Computed values

Formula & Symmetry & System & expt. & Method & Remark & Result \\
\hline
LaCuW2O8 & P-1, no. 2 & Nb_W center & - & the study of a defect (r2SCAN, along one configuration coordinate) & - & HR factor of the defect 6.7; room-temperature linewidth of the acceptor emission band 0.424 eV \\
BaVN2 & Cmce, no. 64 & - & - & r2SCAN+rVV10 & - & atomic volume 16 Å³/atom \\
HfIrCu & Imma, no. 74 & (2 1 1) facet & - & r²SCAN & - & WF 4.1 eV \\
Ti2MoIr & Fm-3m, no. 225 & (1 1 0) facet & - & LDA & - & WF 4.7 eV \\
LiNi5Si3 & P63/mcm & - & - & r²SCAN & - & crystal density 6.56 g/cm^3; ΔE vs. competing phases 60 meV per atom; cohesive energy Ec 4.76 eV atom⁻¹; density of states at the Fermi level 0.43 per eV per atom \\
RbTaO3 & R-3, no. 148 & - & RbTaO3 (C2/m): volume 16.53 Å³/atom (diffraction) & HSE06 & - & atomic volume 16 Å³/atom \\
NaAl(AsO4)F & C2/c & - & - & r²SCAN & - & E_f -2.5 eV atom⁻¹ \\
Y6As5Te & C2/m, no. 12 & (1 0 -1) facet & - & r2SCAN+rVV10 & - & surface formation energy 0.8 J m-2 \\
HfPt6Sn & P4/mmm, no. 123 & - & - & r²SCAN & - & atomic volume 16 Å³/atom \\
CaNiGa6 & P4/mmm, no. 123 & - & - & r²SCAN & - & E_f -0.4 eV atom⁻¹ \\
Ba3Sr2Ta4O15 & P-3m1, no. 164 & - & - & r²SCAN & - & bulk elastic modulus 130 GPa \\
β-NaFeO2-type MgSiN2 & - & - & density 3140 kg/m³ (ceramic, 300 K) & r²SCAN & - & crystal density 3.15 g/cm^3; ΔE vs. competing phases -215 meV per atom; cohesive energy Ec 5.36 eV atom⁻¹ \\
Sr2PbO4 & Pbam & - & - & r2SCAN+rVV10 & - & energy separation to the next conduction band at the CBM 1.26 eV; minimum splitting between the top two valence bands near the VBM 0.00 eV; minimum eigenvalue of the hole effective-mass tensor 2.10 m0; largest principal effective mass of holes 6.80 m0; abs(Ev↑ − Ev↓) 0.00 eV; energy separation between the highest and second-highest valence bands at the VBM k-point 0.15 eV \\
monoclinic ZrO2 & P21/c & interstitial F & - & the study of a defect in HSE06 (with r2SCAN's lattice and size correction) & - & HSE06 donor charge transition level below the conduction band minimum 3.38 eV; defect acceptor ionization energy EA − EV calculated with HSE06 1.88 eV; min(ET − EV, EC − ET) for the deepest defect level in HSE06 1.88 eV \\
Heusler Co2TiGe & - & (3 3 1) facet & - & r²SCAN & - & surface formation energy 2.4 J m-2 \\
ScTiP & P4/nmm, no. 129 & - & - & r²SCAN & the magnetic order is undecided & largest local moment 0.15 μ_B; saturation magnetisation μ_0M_s 0.10 T; spin polarization ratio at the Fermi energy (absolute value) 12 %; energy change from FM to the most stable non-FM ordering 4 meV per magnetic atom \\
Ag3SnP7 & P21/m & - & - & HSE06 & - & computed bandgap energy 1.1 eV \\
wurtzstannite Cu2MnGeSe4 & - & - & - & r²SCAN & - & largest local moment 4.26 μ_B; saturation magnetisation μ_0M_s 0.00 T; energy change from FM to the most stable non-FM ordering -9 meV per magnetic atom \\
anti-CdI2-type Ti2O & - & (01-12) facet & - & r²SCAN & - & surface formation energy 2.0 J m-2 \\
Cr2Rh4C & P-3m1, no. 164 & - & - & r²SCAN & - & crystal density 10.44 g/cm^3; ΔE vs. competing phases 126 meV per atom; cohesive energy Ec 5.20 eV atom⁻¹; density of states at the Fermi level 0.87 per eV per atom \\
MgRu2O6 & P42/mnm & interstitial Be & - & r²SCAN & may include the filling of a band & binding energy of a single interstitial Be atom 4.34 eV \\
NaLiBi & Pmmn, no. 59 & - & - & r2SCAN+rVV10 & - & elastic shear modulus 19 GPa; Young's modulus (Y) 47 GPa \\
NiIrSi & Pnma, no. 62 & - & - & r²SCAN & - & bulk elastic modulus 250 GPa \\
ZnZrCl6 & P-31c, no. 163 & - & - & HSE06 & - & computed Eg^dir 4.64 eV \\
CsPb2I5 & I4/mcm, no. 140 & (3 1 0) facet & - & r2SCAN+rVV10 & perhaps lowered by a distortion & surface formation energy 0.3 J m-2 \\
USb2O6 & C2/m, no. 12 & - & - & r²SCAN & - & r2SCAN-calculated ε_inf 5.26 \\
Pt8Al & I4/mmm & - & - & r²SCAN & - & atomic volume 15 Å³/atom \\
Ba3InIr2O9 & P63/mmc & - & - & r²SCAN & - & atomic volume 14 Å³/atom \\
Mg4Ti5TaO16 & P1, no. 1 & - & - & r²SCAN & - & largest local moment 0.49 μ_B \\
PbY4Te3 & I4/mmm, no. 139 & - & - & r2SCAN+rVV10 & - & elongation of the crystal's equilibrium form 1.03; flatness of the crystal's equilibrium form 1; Wulff-averaged surface energy 0.65 J m-2; formation energy ΔEf for a 5 nm crystallite -1.243 eV atom⁻¹; degree of sphericity of the equilibrium crystal habit 0.81; A({001})/A_total from the Wulff construction 31.9 % \\
Mg2SnGeP4 & I-4, no. 82 & Co_Sn center & - & r2SCAN, against HSE06's band edges & - & position of the defect's donor level below E_CBM 1.70 eV; acceptor level position above Ev 0.78 eV; ionisation energy of the defect's deepest level with respect to the closer band edge 0.98 eV; defect-related photoluminescence (PL) peak energy 1.17 eV; classical capture barrier 2.71 eV \\
Cu2HgGeTeSe3 & Cm, no. 8 & - & - & HSE06 & - & computed bandgap energy 0.4 eV \\